Computed values

CsCl-type RuAl, -3% (001) biaxial strain; WC; electronic DOS in a window of about ±0.2 eV centered on the Fermi energy: 0.728 states/eV per atom; mean magnitude of the group velocity on the Fermi surface: 5.861 10⁵ m/s; orientationally averaged unscreened plasma frequency: 8.089 eV; basal-plane Drude plasma energy ħω_p: 8.074 eV; unscreened plasma frequency along c: 8.119 eV; direction-averaged resistivity scaling figure of merit (ρ0λ): 5.422 10⁻¹⁶ Ω m²
hexagonal ReB2; DFT (PBE); electronic DOS in a window of about ±0.2 eV centered on the Fermi energy: 0.213 states/eV per atom
Ti2CGe MAX phase (P63/mmc), at 9 GPa; DFT (LDA) (remark: doubtful); electronic DOS in a window of about ±0.2 eV centered on the Fermi energy: 0.358 states/eV per atom
VWCO (R3m, No. 160); DFT (LDA); electronic DOS in a window of about ±0.2 eV centered on the Fermi energy: 0.536 states/eV per atom; mean magnitude of the group velocity on the Fermi surface: 4.169 10⁵ m/s
Ag2CuSn (I-4m2, No. 119); DFT (PBE); electronic DOS in a window of about ±0.2 eV centered on the Fermi energy: 0.275 states/eV per atom
θ-TaN (P-6m2, No. 187), uniaxial strain ∥ [0001]: +4.5%, transverse dimensions constant; DFT (LDA); electronic DOS in a window of about ±0.2 eV centered on the Fermi energy: 0.035 states/eV per atom; energy difference ΔE with respect to the unstrained lattice: 54.10 meV/atom; uniaxial tensile stress (negative in compression): 35.71 GPa
HfNbN (P4/nmm, No. 129), with the lattice vectors of TaNbN; WC; electronic DOS in a window of about ±0.2 eV centered on the Fermi energy: 0.602 states/eV per atom
SrPd2As2 (I4/mmm, No. 139); DFT (PBEsol); electronic DOS in a window of about ±0.2 eV centered on the Fermi energy: 0.380 states/eV per atom; modulus of rigidity (Hill average): 37.53 GPa; polycrystalline Young's modulus (Hill): 99.13 GPa; elastic modulus C11: 155.7 GPa; elastic modulus C12: 40.48 GPa; elastic modulus C13: 74.51 GPa
Zr2Si (I4/mcm, No. 140); DFT (PBE); electronic DOS in a window of about ±0.2 eV centered on the Fermi energy: 0.508 states/eV per atom
rocksalt ZrN (Fm-3m, No. 225), [110] axis strained uniaxially by +1.5%; DFT (PBEsol); electronic DOS in a window of about ±0.2 eV centered on the Fermi energy: 0.328 states/eV per atom; mean magnitude of the group velocity on the Fermi surface: 10.21 10⁵ m/s; orientationally averaged unscreened plasma frequency: 8.806 eV; direction-averaged resistivity scaling figure of merit (ρ0λ): 6.669 10⁻¹⁶ Ω m²; energy difference ΔE with respect to the unstrained lattice: 2.543 meV/atom; uniaxial tensile stress (negative in compression): 4.849 GPa; vs experiment: ZrN (Fm-3m): plasma energy = 8.08 eV (film, Drude-Lorentz fit to a published dielectric function)
Nb2VCN2 (I4mm, No. 107); DFT (r2SCAN); electronic DOS in a window of about ±0.2 eV centered on the Fermi energy: 0.683 states/eV per atom; orientationally averaged unscreened plasma frequency: 6.793 eV; basal-plane Drude plasma energy ħω_p: 7.519 eV; unscreened plasma frequency along c: 5.034 eV; direction-averaged resistivity scaling figure of merit (ρ0λ): 5.761 10⁻¹⁶ Ω m²; ρλ figure of merit for basal-plane transport: 4.833 10⁻¹⁶ Ω m²
fluorite-type CoSi2 (Fm-3m, No. 225), at a pressure of 8 GPa; AM05; electronic DOS in a window of about ±0.2 eV centered on the Fermi energy: 0.322 states/eV per atom; mean magnitude of the group velocity on the Fermi surface: 7.771 10⁵ m/s; orientationally averaged unscreened plasma frequency: 6.642 eV; direction-averaged resistivity scaling figure of merit (ρ0λ): 8.980 10⁻¹⁶ Ω m²; vs experiment: CoSi2 (Fm-3m) at ambient pressure: plasma energy = 5.8 eV (optical)
α-Zr (P63/mmc); DFT (PBEsol); electronic DOS in a window of about ±0.2 eV centered on the Fermi energy: 1.014 states/eV per atom; orientationally averaged unscreened plasma frequency: 4.149 eV; basal-plane Drude plasma energy ħω_p: 3.968 eV; unscreened plasma frequency along c: 4.490 eV; direction-averaged resistivity scaling figure of merit (ρ0λ): 12.54 10⁻¹⁶ Ω m²; ρλ figure of merit for basal-plane transport: 14.91 10⁻¹⁶ Ω m²
hexagonal NbB2, at a pressure of 2 GPa; LAK; electronic DOS in a window of about ±0.2 eV centered on the Fermi energy: 0.336 states/eV per atom; mean magnitude of the group velocity on the Fermi surface: 8.516 10⁵ m/s
rocksalt TaC, at a pressure of 8 GPa; DFT (PBE); electronic DOS in a window of about ±0.2 eV centered on the Fermi energy: 0.300 states/eV per atom; mean magnitude of the group velocity on the Fermi surface: 9.897 10⁵ m/s
D022 TiAl3 (I4/mmm, No. 139), at a pressure of 9 GPa; DFT (PBE); electronic DOS in a window of about ±0.2 eV centered on the Fermi energy: 0.408 states/eV per atom; mean magnitude of the group velocity on the Fermi surface: 4.801 10⁵ m/s
CaZn2Sb2 (P-3m1, No. 164), -2% (0001) biaxial strain; DFT (PBEsol); electronic DOS in a window of about ±0.2 eV centered on the Fermi energy: 0.030 states/eV per atom; energy difference ΔE with respect to the unstrained lattice: 6.869 meV/atom; ⟨σ∥⟩ (tension positive): -2.334 GPa
cubic ReO3, [110] axis strained uniaxially by -0.75%; DFT (PBEsol) (remark: doubtful); electronic DOS in a window of about ±0.2 eV centered on the Fermi energy: 0.216 states/eV per atom
NaTl-type NaIn; DFT (PBEsol); electronic DOS in a window of about ±0.2 eV centered on the Fermi energy: 0.233 states/eV per atom; mean magnitude of the group velocity on the Fermi surface: 7.455 10⁵ m/s; orientationally averaged unscreened plasma frequency: 3.698 eV; direction-averaged resistivity scaling figure of merit (ρ0λ): 29.02 10⁻¹⁶ Ω m²
bcc Ta, +1% (001) biaxial strain; DFT (PBEsol); electronic DOS in a window of about ±0.2 eV centered on the Fermi energy: 1.321 states/eV per atom; mean magnitude of the group velocity on the Fermi surface: 6.043 10⁵ m/s; orientationally averaged unscreened plasma frequency: 8.996 eV; basal-plane Drude plasma energy ħω_p: 8.906 eV; unscreened plasma frequency along c: 9.172 eV; direction-averaged resistivity scaling figure of merit (ρ0λ): 4.164 10⁻¹⁶ Ω m²; vs experiment: unstrained Ta (Im-3m): plasma energy = 6.2 eV, plasma energy = 7.2 eV (295 K, Drude fit)
NaBi (P4/mmm, No. 123); DFT (r2SCAN); electronic DOS in a window of about ±0.2 eV centered on the Fermi energy: 0.333 states/eV per atom; mean magnitude of the group velocity on the Fermi surface: 12.06 10⁵ m/s
TiGeSi (Fdd2); SCAN; electronic DOS in a window of about ±0.2 eV centered on the Fermi energy: 0.345 states/eV per atom
AuGa2 (Fm-3m); DFT (r2SCAN); electronic DOS in a window of about ±0.2 eV centered on the Fermi energy: 0.292 states/eV per atom; mean magnitude of the group velocity on the Fermi surface: 11.58 10⁵ m/s; orientationally averaged unscreened plasma frequency: 7.727 eV; direction-averaged resistivity scaling figure of merit (ρ0λ): 10.51 10⁻¹⁶ Ω m²
VNbCB (R3m, No. 160); PW91; electronic DOS in a window of about ±0.2 eV centered on the Fermi energy: 0.473 states/eV per atom; mean magnitude of the group velocity on the Fermi surface: 3.711 10⁵ m/s